Compound, Space group, Case, Method, Remark, Result, experimental value
NiTiO3, R32, R32 order with 12% unlike pairs, DFT (PBEsol), -, electronic density of states near the Fermi level (within about 0.4 eV) 0.372 states/eV per atom; spin polarization near EF -10.44 %; maximum spin magnetic moment on a single atom 1.362 Bohr magnetons; total energy minus that of the R32 configuration in which 88% of pairs are unlike 52.06 meV per atom, NiTiO3 (R-3): ordered moment = 2.25 μB (for Ni)
Zr4Ti4CuAg3, "Cm, #8", +3% biaxial strain in the (010) plane, MS-PBEl, -, electronic density of states near the Fermi level (within about 0.4 eV) 0.828 states/eV per atom, -
Pd2AuTl, "P4_2/mmc, #131", -, DFT-LDA, -, electronic density of states near the Fermi level (within about 0.4 eV) 0.380 states/eV per atom, -
Ga2B5As2Sb5, "R3m, #160", -, r2SCAN meta-GGA, -, electronic density of states near the Fermi level (within about 0.4 eV) 0.135 states/eV per atom, -
Ta6CrMo5, "Immm, #71", +3% biaxial strain in the (010) plane, BEEF-vdW, -, electronic density of states near the Fermi level (within about 0.4 eV) 0.863 states/eV per atom, -
TiAlO3, "Pnma, #62", "+3% uniaxial strain along [010], other dimensions held", DFT (PBEsol), -, electronic density of states near the Fermi level (within about 0.4 eV) 0.428 states/eV per atom; spin polarization near EF 97.77 %; maximum spin magnetic moment on a single atom 0.903 Bohr magnetons; elastic strain energy 5.052 meV per atom; applied uniaxial stress (σ > 0 for tension) 6.246 GPa, -
CrRh12Zn3, "P4/mmm, #123", on the lattice of CrPt12Zn3, DFT (PBEsol), -, electronic density of states near the Fermi level (within about 0.4 eV) 1.231 states/eV per atom; spin polarization near EF 6.75 %; maximum spin magnetic moment on a single atom 1.645 Bohr magnetons, -
V4CdO10, Amm2, +0.75% uniaxial strain along [001], DFT (PBEsol), -, electronic density of states near the Fermi level (within about 0.4 eV) 0.244 states/eV per atom; spin polarization near EF 83.23 %; maximum spin magnetic moment on a single atom 0.546 Bohr magnetons; elastic strain energy 0.117 meV per atom; applied uniaxial stress (σ > 0 for tension) 0.380 GPa, -
Sc3As2Se, "P6_3/mmc, #194", -, WC, -, electronic density of states near the Fermi level (within about 0.4 eV) 0.328 states/eV per atom, -
Pd3Ni3GeSi5, "P4mm, #99", -2.4% uniaxial strain along [110], MGGAC, -, electronic density of states near the Fermi level (within about 0.4 eV) 0.280 states/eV per atom, -
Hf2NbSnS8, "P2/m, #10", -, DFT-LDA, -, electronic density of states near the Fermi level (within about 0.4 eV) 0.273 states/eV per atom, -
TiNbMo14, "Cmmm, #65", +3% uniaxial strain along [001], DFT (PBEsol), -, electronic density of states near the Fermi level (within about 0.4 eV) 0.603 states/eV per atom; applied uniaxial stress (σ > 0 for tension) 8.054 GPa, -
Fe7Co5PtNi, P4mm, at 20 GPa, r2SCAN meta-GGA, -, electronic density of states near the Fermi level (within about 0.4 eV) 0.648 states/eV per atom; spin polarization near EF -62.70 %; maximum spin magnetic moment on a single atom 3.015 Bohr magnetons, -
NiTa2H12, P-1, -, rVV10, -, electronic density of states near the Fermi level (within about 0.4 eV) 0.187 states/eV per atom; Hill-averaged shear modulus GH 44.69 GPa; Young's modulus E in the Hill approximation 114.7 GPa; Voigt-Reuss-Hill Poisson ratio ν_VRH 0.283; longitudinal wave velocity of the polycrystalline aggregate 4.485 km s⁻¹; S-wave velocity of the polycrystalline material 2.468 km s⁻¹, -
MgMnRu2, "R-3m, #166", -, r2SCAN meta-GGA, -, electronic density of states near the Fermi level (within about 0.4 eV) 0.987 states/eV per atom; Hill-averaged shear modulus GH 70.58 GPa; Young's modulus E in the Hill approximation 185.5 GPa; C11 287.1 GPa; C12 119.2 GPa; C13 90.49 GPa, -
W3ReO12, "I4mm, #107", -, DFT (PBEsol), -, electronic density of states near the Fermi level (within about 0.4 eV) 0.140 states/eV per atom, -
Y2CoPtGa4Al8, "I4/mmm, #139", -, DFT (PBEsol), doubtful, electronic density of states near the Fermi level (within about 0.4 eV) 0.287 states/eV per atom, -
Pb5Se5Te, "C2/m, #12", -, DFT (PBEsol), -, electronic density of states near the Fermi level (within about 0.4 eV) 0.569 states/eV per atom, -
Co3Au3Sn2, "Pm, #6", +1% uniaxial strain along [010], HSE12s, -, electronic density of states near the Fermi level (within about 0.4 eV) 0.248 states/eV per atom; maximum spin magnetic moment on a single atom 1.987 Bohr magnetons, -
Ni9BiSb2O3, "P-3m1, #164", +2.4% shear strain between [0001] and [1-100], r2SCAN meta-GGA, -, electronic density of states near the Fermi level (within about 0.4 eV) 0.677 states/eV per atom; elastic strain energy 0.632 meV per atom; tangential stress 0.654 GPa, -
NbMoSi2C4, "P3m1, #156", -, DFT (PBEsol), -, electronic density of states near the Fermi level (within about 0.4 eV) 0.423 states/eV per atom, -
NbW3S7Se, "P3m1, #156", -0.75% biaxial strain in the (0001) plane, r²SCAN+D3(BJ), -, electronic density of states near the Fermi level (within about 0.4 eV) 0.204 states/eV per atom, -
Zr5CdPb3, "P6_3/mcm, #193", -0.5% biaxial strain in the (0001) plane, mTASK, -, electronic density of states near the Fermi level (within about 0.4 eV) 0.653 states/eV per atom, -
FeCoNi, "Pnma, #62", -, r2SCAN meta-GGA, -, electronic density of states near the Fermi level (within about 0.4 eV) 0.929 states/eV per atom; spin polarization near EF -69.26 %; maximum spin magnetic moment on a single atom 2.938 Bohr magnetons, -
Bi2Ir2O7, Fd-3m, -0.75% biaxial strain in the (111) plane, DFT-LDA, -, electronic density of states near the Fermi level (within about 0.4 eV) 0.340 states/eV per atom, -
Ti4Te5S3, "Cm, #8", on the lattice of Hf4Te5S3, TM, "doubtful: the average over energy may be far from the value at the Fermi level itself, and can even change the other way", electronic density of states near the Fermi level (within about 0.4 eV) 0.453 states/eV per atom, -
Y2C3, I-43d, +2.4% uniaxial strain along [001], TM, -, electronic density of states near the Fermi level (within about 0.4 eV) 0.348 states/eV per atom, -
MgCrRh4Ga2, P4/mmm, -, r²SCAN+rVV10, -, electronic density of states near the Fermi level (within about 0.4 eV) 0.381 states/eV per atom; maximum spin magnetic moment on a single atom 2.760 Bohr magnetons, -
Ca3FeNb2O9, "P-3m1, #164", -, AM05, -, electronic density of states near the Fermi level (within about 0.4 eV) 0.160 states/eV per atom; spin polarization near EF -88.98 %; maximum spin magnetic moment on a single atom 3.599 Bohr magnetons, -
V2SSe3, "Pmn2_1, #31", "+3% biaxial strain in the (001) plane, other dimensions held", r²SCAN+rVV10, "doubtful: the average over energy may be far from the value at the Fermi level itself, and can even change the other way", electronic density of states near the Fermi level (within about 0.4 eV) 0.517 states/eV per atom, -
Cu2CrSiSe4, "Pmn2_1, #31", +1.2% biaxial strain in the (100) plane, DFT (PBEsol), -, electronic density of states near the Fermi level (within about 0.4 eV) 0.394 states/eV per atom; spin polarization near EF 97.90 %; maximum spin magnetic moment on a single atom 3.334 Bohr magnetons; elastic strain energy 1.629 meV per atom; mean in-plane stress (negative in compression) 1.110 GPa, -
B2Al4N5As, P3m1, -, optPBE-vdW, -, electronic density of states near the Fermi level (within about 0.4 eV) 0.076 states/eV per atom, -